Calculated properties

WC run on trigonal CaZn2P2 (P-3m1), (11-20) facet, 6.0 Å slab finished: VBM depth below vacuum = 4.27 eV [expt.: CaZn2P2 (P-3m1): ionisation energy 5 eV (powder, photoelectron yield spectroscopy)]
DFT-PBEsol run on orthorhombic ordered Sn0.5Si0.5O2 (Cmmm), fluorine substitutional on oxygen (next to 2 Si), 12.5% F doping, +1% biaxial strain in the (001) plane ({001} in the parent tetragonal cell) finished: lattice parameter a = 6.338 angstrom, b-axis length = 6.502 angstrom, length of lattice vector c = 3.079 angstrom, ⟨d⟩ from the doped site to its 2 NNs = 1.980 angstrom, relative change in mean atomic volume = 4.788 %
r2SCAN+D3(BJ) run on delafossite CuInO2 (R-3m), neutral In vacancy, 28-atom cell finished: total magnetic moment per cell = 3.001 μB, largest atomic spin magnetic moment = 0.330 μB
SevenNet-0 (machine-learned potential) run on rhombohedral C (R-3m), gallium substitutional, +0.5% (111) epitaxial strain, dopant fraction 1/32 finished: energy of substitution = 4.97 eV
DFT-r2SCAN run on trigonal In2GaAl3N6 (P3m1), mercury substitutional on aluminum (site 2 of 3), on 1 of 9 sublattice sites (remark: doubtful: the moment doesn't fit the electron count, so bands are partly filled on this k-mesh) finished: total magnetic moment per cell = 0.572 μB, largest atomic spin magnetic moment = 0.097 μB
DFT-r2SCAN run on Si-I finished: G_Hill = 68.53 GPa, VRH Young's modulus = 166.4 GPa, C11 = 167.7 GPa, C12 = 61.55 GPa, C44 = 81.32 GPa, Poisson's ratio (Voigt–Reuss–Hill average) = 0.214 [expt.: shear modulus 68.1 GPa (Voigt average of single-crystal constants), Young's modulus 163 GPa, C11 165.64 GPa (single crystal, 298 K, pure, ultrasonic), C12 63.9 GPa (diamond cubic, single crystal, 300 K, picosecond acoustics phonon imaging), C44 79 GPa (A4 (diamond), single crystal), Poisson's ratio 0.22 (diamond, single crystal)]
DFT-PBEsol run on orthorhombic ordered W0.8Mo0.2N (Amm2), zirconium substitutional on tungsten (site 3 of 4), 25% Zr doping finished: DOS within ~0.4 eV of EF = 0.405 states/eV per atom
DFT-PBEsol run on monoclinic Ni3Al4 (C2/m), (001) facet, 4.5 Å slab finished: work function Φ = 4.51 eV